DFT results

r2SCAN+rVV10 predicts that orthorhombic Sc2CuSe [Cmcm] has a calculated E_gap of 0.00 eV.
DD-r2SCANH with spin-orbit coupling predicts that orthorhombic ordered CdSn0.5Si0.5N2 [Pmn21] has a calculated E_gap of 1.58 eV.
G0W0 with spin-orbit coupling gives LaSb3Te6 [P21/m] a calculated E_gap of 0.70 eV.
HSE predicts that antiperovskite Mg3SbN has a calculated E_gap of 1.42 eV. Experimentally, Mg3SbN (Pm-3m) has a smallest direct gap of 1.3 eV (film, 295 K, optical absorption onset).
HSE predicts that Lu4Al2O9 [P21/c] has a calculated E_gap of 5.74 eV.
r2SCAN+rVV10 predicts that hexagonal SrGaGe [P63/mmc] has a calculated E_gap of 0.00 eV.
r²SCAN predicts that orthorhombic EuSi [Cmcm] has a calculated E_gap of 0.00 eV.
HSE predicts that AgCd3(H2PO3)8·4H2O [P1] has a calculated E_gap of 2.52 eV.